[DFT (LDA)] Fe₃Pt₄Cu in P4/mmm (remark: doubtful: it includes the strain energy of another functional's geometry): formation energy per atom = -0.15 eV per atom
[hybrid DFT (HSE06)] GeS₂ in I4̄2d, Se-for-S substitution, 1/32 substitution: computed widest DOS gap near the Fermi level EF = 3.671 eV, computed electronic gap between occupied and empty levels = 3.671 eV; vs lab value: undoped GeS2 (phase not stated): band gap 3.4 eV
[DFT (r2SCAN)] WO₂ in Fm3̄m: cell volume per atom = 9.8 Å³ per atom; vs lab value: WO2 (P21/c): volume 11.09 Å³/atom (diffraction)
[BEEF-vdW] CaZn₂Si₂ in I4/mmm, As-for-Si substitution, 1/10 substitution: N(E) within ~0.4 eV of EF = 0.277 states/eV per atom
[BLYP] NaS in I4/mmm (remark: doubtful): hole conductivity effective mass (directional harmonic mean) = 1.060 m0
[optB86b-vdW] ordered Sn₀.₄Ge₀.₆S₀.₂Se₀.₈ in Cm (remark: doubtful: the cells may differ in a second way, such as a distortion that only some of them made, so their differences needn't come from the stated change): computed energy band gap = 0.21 eV
[TASK] Ba₂IrNiO₆ in Fm3̄m: largest atomic spin magnetic moment = 1.755 μ_B
[DFT (r2SCAN)] WRhPt₁₄ in P4/mmm, neutral antisite Rh on the Pt sublattice (site 5 of 5), simulation box of 32 atoms: N(E) within ~0.4 eV of EF = 1.170 states/eV per atom
[hybrid DFT (HSE06)] Co₂Ag₂Cu in C2/m, (001) face, 16.6 Å slab: magnetization M = 0.80 μB per atom
[rev-vdW-DF2] ordered PbSnTe₀.₅Se₁.₅ in Cm (remark: doubtful): effective mass of electrons = 0.19 m0
[hybrid DFT (HSE06)] FeCo2 in C2/m, (001) surface, 11.9 Å film: computed energy band gap = 0.00 eV
[hybrid DFT (HSE06)] Cs₂SnCl₂I₂ in I4/mmm, (100) face, 13.8 Å slab: electron affinity χ = 2.60 eV
[DFT (r2SCAN)] CoNi₃Ag₂Sb₈ in Cm (remark: doubtful: it includes the strain energy of another functional's geometry): formation energy per atom = -0.03 eV per atom
[hybrid DFT (HSE06)] VCu2 in P6/mmm: N(E) within ~0.2 eV of EF = 0.216 states/eV per atom, average vF = 5.358 10⁵ m/s
[hybrid DFT (HSE06)] Cu2HgSiS4 in Pmn21, Mn substituting for Si, 1 in 4: computed widest DOS gap near the Fermi level EF = 1.091 eV
[DFT-PBEsol] Zr₅Pb₃ in P6₃/mcm, Sn-for-Pb substitution, 1/12 substitution: ΔE_sub = -0.83 eV
[PET-OMat-S (machine-learned potential)] NaMg₇C₁₂ in C2/m, two solute atoms near each other: pair interaction energy E_int (negative values indicate attraction) = 0.399 eV
[optPBE-vdW] MgO, Ge-for-Mg substitution, 1/27 substitution: ΔE_sub = 5.33 eV
[HSE12] Ag3PSe4 in Pmn21, (100) surface, 11.8 Å film: computed direct band gap = 2.318 eV
[DFT-PBEsol] α-TeO2 in P41212, Li substituting for Te, 25% Li: computed widest DOS gap near the Fermi level EF = 0.839 eV, computed electronic gap between occupied and empty levels = 0.000 eV; vs lab value: undoped TeO2 (α, P41212): optical gap 3.75 eV
[rev-vdW-DF2] RuRhCoAl₃ in P3m1: N(E) within ~0.4 eV of EF = 0.296 states/eV per atom
[DFT (r2SCAN)] fluorite-type PtAl₂ in Fm3̄m, Hg-for-Al substitution, 1/16 substitution: lattice parameter along the a axis = 5.939 Å, mean dopant-site bond length (CN = 4) = 2.693 Å, relative change in volume per atom = 1.957 %
[hybrid DFT (HSE06)] L12 CrPt₃ in Pm3̄m, (311) face, 4.7 Å slab (remark: doubtful: the result may have an error that comes from the set-up or the analysis): largest atomic spin magnetic moment = 3.275 μ_B
[DFT (r2SCAN)] Y₃AuAl₃Si₂ in P6̄2m, (101̄0) face, 6.0 Å slab: N(E) within ~0.2 eV of EF = 0.230 states/eV per atom